Computed values

CrFeAs (P4/nmm), (100) surface, 8.9 Å film by PBEsol (remark: doubtful) => theoretical band gap 0.00 eV [expt.: bulk CrFeAs (P-62m): band gap = 0 eV (metallic, no gap)]
rock-salt strontium monosulfide (Fm-3m) by HSE06@PBE => theoretical band gap 3.55 eV [expt.: band gap = 4.1 eV]
SeTe (C2) by HSE06@PBE => theoretical band gap 0.46 eV [expt.: Se0.5Te0.5 (alloy, P3121): optical gap = 0.75 eV (approximate, nominal composition, optical absorption)]
Cd5Mg2O8Zn (Pm) by HSE06@PBE => theoretical band gap 1.57 eV